compound & space group & case & theory & remark & result & experiment \\
\hline
cubic AlAs & - & +4.5% uniaxial strain along [001], other dimensions held & DFT (PBEsol) & - & lowest ω_opt(Γ) (< 0 if imaginary) 334.8 cm⁻¹ & - \\
Cs4ClF3 & Pm-3m, #221 & - & PET-OMAD-S (machine-learned potential) & - & G_VRH 9.53 GPa; E_Hill 25.02 GPa; highest Γ-point phonon frequency of the simulation cell 186.0 cm⁻¹; Voigt-Reuss-Hill Poisson ratio ν_VRH 0.312; longitudinal acoustic velocity (polycrystalline average) 2.899 km/s; transverse elastic wave velocity in the polycrystal 1.514 km/s & - \\
tetragonal PtS & - & - & r2SCAN meta-GGA & - & cell parameter a 3.496 Å; c-axis lattice parameter 6.112 Å; theoretical density 10.10 g/cm³; mean nearest-neighbour distance 2.322 Å & a = 3.47, c = 6.11 Å (cooperite, 298 K, X-ray diffraction), density 10.04 g/cm³ (300 K) \\
MoVC2 & R-3m, #166 & - & PET-MAD-S 1.6 (machine-learned potential) & without LO-TO splitting & highest optical phonon frequency at Γ 680 cm⁻¹ & - \\
NaLiN2O6 & R-3, #148 & - & PET-OMAD-S (machine-learned potential) & - & transverse elastic wave velocity in the polycrystal 2.769 km/s; elastic Debye temperature θD 414.7 K & - \\
rutile GeO2 & - & +0.5% biaxial strain in the (001) plane & optB86b-vdW & - & V/N 9.6 Å^3/atom & unstrained GeO2 (P42/mnm): volume 9.26 Å³/atom (diffraction) \\
ZnGeN2 & R-3m, #166 & +2.4% biaxial strain in the (0001) plane, other dimensions held & DFT (PBEsol) & - & mean nearest-neighbour distance 2.109 Å; minimum first-shell coordination distance d_min of Ge 2.064 Å; distance from germanium to the furthest atom in its first coordination sphere 2.064 Å & - \\
HfPtSi & F-43m, #216 & +2.4% biaxial strain in the (001) plane & DFT-LDA & - & harmonic average of the effective mass of holes over crystal directions 0.397 m_e & - \\